When CdO (Pm-3m) is calculated with PBE0, the net magnetic moment is 0.00 μB/atom.
When inverse trirutile WCr₂O₆ (P4₂/mnm) is calculated with hybrid DFT (HSE06), the computed least direct gap is 3.08 eV.
We ran r2SCAN+rVV10, without spin-orbit coupling, at 300 K on ZnCd₄S₅ (R3m) and found that its density-of-states mass of the electrons is 0.16 mₑ and its density-of-states mass of the holes is 1.85 mₑ.
We ran DFT (r2SCAN) on a (110)-oriented surface of Tc₅Si₃ (I4/mcm) and found that its surface energy is 2.32 J/m2.
When a (010)-oriented surface of GaZnAgS₃ (Cm) is calculated with DFT (r2SCAN), the ionization energy is 6.12 eV.
When InCaBr₃ (Cmcm) is calculated with AMSET without the carriers' screening of phonons (r2SCAN's bands fitted to HSE06's, with spin-orbit coupling), the share of polar phonons in the pure crystal's scattering of electrons at 900 K is 95 %, the ratio of the best axis's peak power factor with electrons at 900 K by AMSET to the worst axis's at that doping is 8.1, the peak power factor with electrons at 900 K by AMSET along the best axis is 6.7 μW/(cm K²), the conductivity with 10¹⁹ electrons per cm³ at 900 K by AMSET is 1 S/cm and the mobility with 10¹⁹ electrons per cm³ at 900 K by AMSET is 1 cm²/(V s).
We ran Boltzmann equation in r2SCAN on SnZrO₄ (P2/c) (temperature: 300) and found that its mean lattice thermal conductivity at 300 K by the Boltzmann equation in r2SCAN is 12.39 W/(m K), its lattice thermal conductivity in r2SCAN at 300 K in the worst direction is 10.0 W/(m K), its ratio of the best direction's lattice thermal conductivity to the worst's at 300 K by the Boltzmann equation in r2SCAN is 1.41, its mean width of the phonons, as a share of their frequency, at 300 K by the Boltzmann equation in r2SCAN is 1.35 % and its share of the lattice thermal conductivity that is tunnelling between modes at 300 K by the Boltzmann equation in r2SCAN is 3.08 %.
We ran DFT (r2SCAN) on Mg2CoIr5B2 (P4/mbm) and found that its net magnetic moment is 0.00 μB/atom.
When ZrCuAgTe₃ (C2/m) is calculated with TASK, the computed excess of the least direct gap over the band gap in TASK is 0.11 eV.
When a (112)-oriented surface of Zr₂Ge (I4/mcm) is calculated with DFT (r2SCAN), the work function is 3.47 eV.
When SiS2 (Ibam) is measured, the formation enthalpy is -250.6 kJ/mol (298 K). When tetragonal SiS₂ (I4̄2d) is calculated with hybrid DFT (HSE06), the formation energy is -0.71 eV/atom.
Measurements on KAg2PS4 (I-42m) find a volume of 22.56 Å³/atom (diffraction). We ran r2SCAN+rVV10 on KAg2PS4 (I-42m) and found that its volume is 22.1 Å³/atom.